compound  space group  case  method  remark  result  lab value
monoclinic LaBiO₂Se  P2₁/m  -3% strain applied along the [001] axis  HSE06  -  theoretical energy band gap 3.16 eV  -
rhombohedral MnHfCl₆  R3̄  -  r2SCAN+rVV10  -  maximum atom-resolved spin moment 4.550 μB  -
cubic Mg₃Cd  Pm3̄m  -  r²SCAN  -  enthalpy of formation -0.05 eV/atom  Mg3Cd (P63/mmc): formation enthalpy -22.6 kJ/mol, or -0.0586 eV/atom (298 K)
cubic IrAgCuAl  F4̄3m  -  r²SCAN  -  crystal density 11.61 g cm⁻³; ⟨d_NN⟩ 2.628 Å; a-axis lattice constant 6.068 Å; mean distance d_avg of the 8 nearest atoms from the Ag site 2.628 Å  -
cubic Li₂PtAl  F4̄3m  -  rev-vdW-DF2  -  average volume per atom 13.7 A^3/atom  volume 13.47 Å³/atom (diffraction)
Nb2Au  I4/mcm  -  HSE06  -  DOS near E_F (about ±0.2 eV) 0.667 states/eV per atom  -
SrCa5P3At3  Cm  -  HSE06  -  theoretical energy band gap 2.50 eV  -
hexagonal TaCu₃  P6̄m2  -  HSE06  -  DOS near E_F (about ±0.2 eV) 0.434 states/eV per atom; Fermi velocity averaged over the Fermi surface 6.403 10⁵ m/s  -
tetragonal ScAg₂Si₂  I4/mmm  -  HSE06  -  average volume per atom 17.5 A^3/atom  -
trigonal TiZrPtS₆  P3m1  -  HSE06+D3(BJ)  -  theoretical energy band gap 0.60 eV  -
hexagonal manganese diphosphide (MnP₂)  P6/mmm  -  LDA  not the ground state; doubtful: it relaxed to a cell whose proportions differ from the given one's by over 8%  enthalpy of formation 0.46 eV/atom  -
orthorhombic InAlBAs₃  Pmn2₁  constrained to the InAlBP₃ lattice  B1WC  -  theoretical minimum direct energy gap 0.883 eV  -
hexagonal Na₂SeS  P6₃mc  -  LAK  -  direction-averaged hole mass m_h (harmonic mean) 0.907 m0; ΔE_mix vs. P63/mmc NaSe and P63/mmc NaS 13.29 meV/atom  -
tetragonal RuCu₃Al₄  P4/mmm  -  r2SCAN+rVV10  -  theoretical energy band gap 0.00 eV  -
tetragonal HfZr₄Zn₃  P4/mmm  -  GGA-PBEsol  -  average volume per atom 18.9 A^3/atom  -
tetragonal KTl₂NbSe₄  I4̄2m  -  HSE06  -  theoretical energy band gap 2.64 eV  -
fluorite-type chromium dioxide  Fm3̄m  -  HSE06  -  enthalpy of formation -1.66 eV/atom  CrO2 (P42/mnm): formation enthalpy -598 kJ/mol (298 K)
cubic HfNiRhIn  F4̄3m  -  HISS  -  DOS near E_F (about ±0.2 eV) 0.478 states/eV per atom; Fermi velocity averaged over the Fermi surface 5.826 10⁵ m/s  -
Pt2NiPdSi2  P-4m2  -  GGA-PBEsol  -  DOS near E_F (about ±0.4 eV) 0.192 states/eV per atom; highest Γ-point phonon frequency of the simulation cell 462.6 cm⁻¹; ΔE_mix vs. P4/nmm PtNiSi and P4/nmm PtPdSi 16.82 meV/atom  -
rhombohedral Gd₆TeO₁₂  R3̄  -  SevenNet-l3i5 (machine-learned potential)  -  average volume per atom 14.5 A^3/atom  -
orthorhombic HfScPdAu₃  Imm2  -  HSE06  -  theoretical energy band gap 0.00 eV  -
monoclinic SiSSe  C2/m  -  HSE06+D3(BJ)  -  theoretical energy band gap 3.18 eV  -
tetragonal Mg₂SiGeAs₄  I4̄  -  HSE06  -  theoretical energy band gap 1.89 eV  -
hexagonal sodium peroxide (NaO)  P6₃/mmc  pressure: 1.5 GPa  mBEEF  -  theoretical minimum direct energy gap 2.598 eV  -